Calculated properties

Task: estimate the SCAN result for a Ta substitutional on Te in tellurium(VI) oxide (TeO₃) (R-3c, #167) (with 25% tantalum).
Answer: computed largest Eg near the Fermi energy 1.924 eV and computed energy gap between occupied and unoccupied states 0.000 eV
As measured, undoped TeO3 (VF3-type rhombohedral (phase I, beta-TeO3), R-3c) has a band gap of 3.25 eV (powder).

Task: estimate the PBEsol+U result for a B substitutional on Ge in alpha-PbO2-type germanium oxide (site fraction 1/8).
Answer: computed largest Eg near the Fermi energy 1.779 eV and computed energy gap between occupied and unoccupied states 0.228 eV
When undoped GeO2 (rutile, P42/mnm) is measured, the band gap is 4.6 eV.

Q: What does HSE06 give for a Sc substitutional on In in chalcopyrite silver indium disulfide (I-42d, #122) (site fraction 1/8)?
A: The computed largest Eg near the Fermi energy is 1.772 eV and the computed energy gap between occupied and unoccupied states is 1.772 eV.
When undoped AgInS2 (chalcopyrite, I-42d) is measured, the band gap is 1.9 eV.

Q: What does HSE06 give for zinc-blende CdSe (F-43m)?
A: The computed largest Eg near the Fermi energy is 1.508 eV and the computed energy gap between occupied and unoccupied states is 1.508 eV.
When it is measured, the band gap is 1.7 eV (zincblende, 300 K).

Q: What does rev-vdW-DF2 give for an As substitutional on Mg in wurtzite-derived magnesium germanium nitride (with 25% arsenic)?
A: The computed largest Eg near the Fermi energy is 0.599 eV and the computed energy gap between occupied and unoccupied states is 0.000 eV.
As measured, MgGeN2 (Pna21) has a band gap of 4.28 eV (film, optical transmittance).

Task: estimate the r2SCAN result for a Pb substitutional on Ca in orthorhombic calcium difluoride (site fraction 1/8).
Answer: computed largest Eg near the Fermi energy 6.458 eV and computed energy gap between occupied and unoccupied states 6.458 eV
Experiment gives undoped CaF2 (Fm-3m) a band gap of 12.0 eV.

Q: What does CAM-B3LYP give for a Se substitutional on S (site 4 of 5) in ordered GaTe₀.₃₇₅S₀.₆₂₅ (P1, #1) (site fraction 1/10)?
A: The computed largest Eg near the Fermi energy is 3.609 eV and the computed energy gap between occupied and unoccupied states is 3.609 eV.

Task: estimate the r²SCAN+D3(BJ) result for a Bi substitutional on Te in CuAlSTe (Cc, #9) (site fraction 1/8).
Answer: computed largest Eg near the Fermi energy 1.287 eV and computed energy gap between occupied and unoccupied states 0.297 eV

Q: What does HSE06 give for a neutral Ta antisite on the Ga site in gallium orthotantalate (GaTaO₄) (Pnc2, #30) (24 atoms per supercell)?
A: The computed largest Eg near the Fermi energy is 3.259 eV and the computed energy gap between occupied and unoccupied states is 1.474 eV.
As measured, undoped GaTaO4 (P2/c) has a band gap of 4.61 eV (powder, diffuse reflectance).

Q: What does r2SCAN give for a B substitutional on Si (site 2 of 3) in TiSi₃O₈ (P3, #143) (site fraction 1/9)?
A: The computed largest Eg near the Fermi energy is 4.230 eV and the computed energy gap between occupied and unoccupied states is 0.000 eV.

Task: estimate the r²SCAN50 result for In5Ga3PAs7 (Pmm2).
Answer: computed largest Eg near the Fermi energy 2.764 eV and computed energy gap between occupied and unoccupied states 2.764 eV

Task: estimate the r²SCAN+rVV10 result for GeSb2Te4 (R3m).
Answer: computed largest Eg near the Fermi energy 0.279 eV and computed energy gap between occupied and unoccupied states 0.279 eV

Q: What does GW (G₀W₀@r²SCAN) give for a Sn substitutional on Si (site 1 of 2) in GeSi₂N₄ (P2₁/m, #11) (site fraction 1/8)?
A: The computed largest Eg near the Fermi energy is 5.103 eV and the computed energy gap between occupied and unoccupied states is 5.103 eV.

Task: estimate the B3LYP result for neutral interstitial O in stishovite (silicon(IV) oxide) (P4₂/mnm, #136) (24 atoms per supercell).
Answer: computed largest Eg near the Fermi energy 8.081 eV and computed energy gap between occupied and unoccupied states 8.081 eV
As measured, undoped SiO2 (P42/mnm) has an optical gap of 8.75 eV (single crystal, 290 K, optical absorption threshold).

Task: estimate the RS-DDH result for indium orthotantalate (InTaO₄) (Pnc2, #30).
Answer: computed largest Eg near the Fermi energy 5.518 eV and computed energy gap between occupied and unoccupied states 5.518 eV

Task: estimate the r2SCAN result for neutral interstitial F in LiTl₂FeF₆ (Fm-3m, #225) (30 atoms per supercell) (remark: doubtful: the cell isn't fully relaxed).
Answer: computed largest Eg near the Fermi energy 0.908 eV and computed energy gap between occupied and unoccupied states 0.250 eV

Task: estimate the r2SCAN result for a Sb substitutional on Sn (site 2 of 2) in ordered Sn₀.₇₅Ge₀.₂₅O₂ (C222, #21) (site fraction 1/9).
Answer: computed largest Eg near the Fermi energy 1.811 eV and computed energy gap between occupied and unoccupied states 0.000 eV

Q: What does DD-PBE0 give for MgVO₃ (Cmcm, #63) (remark: doubtful)?
A: The computed largest Eg near the Fermi energy is 5.077 eV.

Q: What does HSE06 give for In substituting for Al in MgAl2Se4 (P-42m) (1 in 8)?
A: The computed largest Eg near the Fermi energy is 2.818 eV and the computed energy gap between occupied and unoccupied states is 2.818 eV.

Q: What does HSE06 give for a Se substitutional on I (site 1 of 2) in NaTl₂BiI₆ (R3, #146) (site fraction 1/18)?
A: The computed largest Eg near the Fermi energy is 1.953 eV, the computed energy gap between occupied and unoccupied states is 0.881 eV, the total spin magnetic moment of the cell is 1 Bohr magnetons and the largest atomic spin magnetic moment is 0.380 Bohr magnetons.

Q: What does HSE06+D3(BJ) give for AsSe₂ (C2/m, #12)?
A: The computed largest Eg near the Fermi energy is 1.085 eV and the computed energy gap between occupied and unoccupied states is 1.085 eV.

Q: What does HSE06 give for a neutral Ca vacancy defect in dicalcium nitride hydride (Ca₂NH) (Fd-3m, #227) (32 atoms per supercell)?
A: The computed largest Eg near the Fermi energy is 0.803 eV, the computed energy gap between occupied and unoccupied states is 0.723 eV, the total spin magnetic moment of the cell is 2 Bohr magnetons and the largest atomic spin magnetic moment is 0.440 Bohr magnetons.

Q: What does HSE06 give for Mg₃CdSn₂O₈ (C2/m, #12)?
A: The computed largest Eg near the Fermi energy is 3.040 eV and the computed energy gap between occupied and unoccupied states is 3.040 eV.

Task: estimate the SG4 result for a Pb substitutional on Al (site 6 of 7) in InAl₇P₂As₆ (Pm, #6) (site fraction 1/14).
Answer: computed largest Eg near the Fermi energy 0.232 eV and computed energy gap between occupied and unoccupied states 0.000 eV

Q: What does AK13 give for a neutral Si antisite on the Ti site in HfTi₂SiO₈ (P2/m, #10) (48 atoms per supercell)?
A: The computed largest Eg near the Fermi energy is 2.168 eV and the computed energy gap between occupied and unoccupied states is 2.168 eV.

Q: What does HSE06 give for a Sn substitutional on Rh in KRhTe₂ (R3m, #160) (site fraction 1/7)?
A: The computed largest Eg near the Fermi energy is 0.490 eV, the computed energy gap between occupied and unoccupied states is 0.264 eV, the total spin magnetic moment of the cell is 0.999 Bohr magnetons and the largest atomic spin magnetic moment is 0.145 Bohr magnetons.

Task: estimate the PBEsol result for a Sb substitutional on Te (site 3 of 3) in Cd₅HgTe₆ (P1, #1) (site fraction 1/18).
Answer: computed largest Eg near the Fermi energy 0.298 eV and computed energy gap between occupied and unoccupied states 0.000 eV

Task: estimate the HSE06 result for neutral F at an interstitial site in LiBaP (P6₃/mmc, #194) (24 atoms per supercell).
Answer: computed largest Eg near the Fermi energy 1.330 eV, computed energy gap between occupied and unoccupied states 0.125 eV, total spin magnetic moment of the cell 1 Bohr magnetons and largest atomic spin magnetic moment 0.294 Bohr magnetons

Task: estimate the LDA result for TeAsI (P21/m).
Answer: computed largest Eg near the Fermi energy 0.857 eV and computed energy gap between occupied and unoccupied states 0.857 eV

Task: estimate the r2SCAN result for Pt substituting for Li in Li2MnBr4 (Cmmm) (1 in 8).
Answer: computed largest Eg near the Fermi energy 1.231 eV and computed energy gap between occupied and unoccupied states 1.231 eV

Q: What does RS-DDH+SOC give for neutral O at an interstitial site in MgCd₂S₂Te (P3m1, #156) (24 atoms per supercell)?
A: The computed largest Eg near the Fermi energy is 1.516 eV and the computed energy gap between occupied and unoccupied states is 1.516 eV.

Task: estimate the HISS result for InSiTe₃ (P-31m, #162).
Answer: computed largest Eg near the Fermi energy 1.108 eV and computed energy gap between occupied and unoccupied states 1.108 eV